YbGa2Ge3 (Cmc21): calculated and measured properties

Volume: calculated: r2SCAN 21.4 Å³/atom | lab: 21.68 Å³/atom (diffraction)